DFT results

ScInN2 (R-3m), +1.6% biaxial strain in the (0001) plane by LDA => volume per atom 11.9 Å3/atom
In3Hg3As2PSe3 (No. 8) by PBEsol => volume per atom 27.9 Å3/atom
ZnSrS2O8 (No. 164) by MACE-MPA-0 (machine-learned potential) => volume per atom 13.9 Å3/atom
Lu3LaSe4F4 (No. 44) by PBEsol => volume per atom 17.9 Å3/atom
2H-copper aluminum oxide, -1% biaxial strain in the (11-20) plane by PET-OMat-S (machine-learned potential) => volume per atom 10.1 Å3/atom; vs experiment: unstrained CuAlO2 (P63/mmc): volume = 9.99 Å³/atom (diffraction)
ordered Hg0.5Mg0.5Se (No. 26) by MS2 => volume per atom 27.6 Å3/atom
AlIn2BNP3 (Cm) by HSE06 => volume per atom 17.8 Å3/atom
GeSi7 (P-4m2), -1.5% uniaxial strain along [001] by Tersoff (force field) => volume per atom 20.2 Å3/atom
RhKSe2 (No. 160) by PBEsol => volume per atom 22.5 Å3/atom
GaNbO4 (gallium niobate) (No. 12) by PBEsol => volume per atom 12.4 Å3/atom; vs experiment: GaNbO4 (C2): volume = 12.59 Å³/atom (diffraction)
ZnCdMgS3 (No. 156), -3.6% biaxial strain in the (0001) plane by r2SCAN => volume per atom 21.4 Å3/atom
InScSb2Te6 (No. 160) by rVV10 => volume per atom 33.0 Å3/atom
ScYCSe (No. 187) by PET-OMAD-S (machine-learned potential) => volume per atom 17.7 Å3/atom
BiInHgSe (No. 160) by PET-OMAD-S (machine-learned potential) => volume per atom 33.4 Å3/atom
ScZrLa2Ge2 (No. 71) by PET-OMat-S (machine-learned potential) => volume per atom 25.8 Å3/atom
Cd2La (No. 191) by PBEsol => volume per atom 25.3 Å3/atom
alpha-SnS (Pnma) by PET-MAD-S 1.6 (machine-learned potential) => volume per atom 25.3 Å3/atom; vs experiment: volume = 24.19 Å³/atom (diffraction)
Ni4TaHfSi4 (No. 65), at 10 GPa by r2SCAN+rVV10 => volume per atom 12.3 Å3/atom
ordered Ba0.5Sr0.5CuSb (No. 44) by PBEsol => volume per atom 26.7 Å3/atom
In2Mn (No. 123) by PBEsol => volume per atom 20.4 Å3/atom
Al2GaP2As (No. 44) by PBEsol => volume per atom 21.2 Å3/atom
ordered Si0.5Ge0.5 (No. 51), +3% biaxial strain in the (010) plane by PET-OMat-S (machine-learned potential) => volume per atom 23.0 Å3/atom
MnS (manganese sulfide) (No. 119) by PBEsol => volume per atom 19.2 Å3/atom; vs experiment: MnS (F-43m): volume = 21.95 Å³/atom (diffraction)
CdZnRuTi3 (No. 139) by MACE-MPA-0 (machine-learned potential) => volume per atom 16.3 Å3/atom
Au2S (gold(I) sulfide) (No. 224), at 1 GPa by r2SCAN => volume per atom 24.2 Å3/atom; vs experiment: Au2S (Pn-3m) at ambient pressure: volume = 21.09 Å³/atom (diffraction)
full-Heusler Rh2MnSb (No. 225) by r2SCAN => volume per atom 15.5 Å3/atom
CaGeN (No. 129), +2% uniaxial strain along [001] by HSE06 => volume per atom 16.0 Å3/atom
CdHfF6 (Fm-3m) by PET-MAD-S 1.6 (machine-learned potential) => volume per atom 18.7 Å3/atom
IrNbHfTi (No. 216) by r2SCAN => volume per atom 16.8 Å3/atom
Au3Mg (No. 139) by PBEsol => volume per atom 16.9 Å3/atom; vs experiment: Au3Mg (Cmcm): volume = 16.92 Å³/atom (diffraction)
WTe3Se8 (No. 166), at 2 GPa by r2SCAN+rVV10 => volume per atom 25.7 Å3/atom
AlTi2Mo (No. 225) by PET-OMat-S (machine-learned potential) => volume per atom 16.0 Å3/atom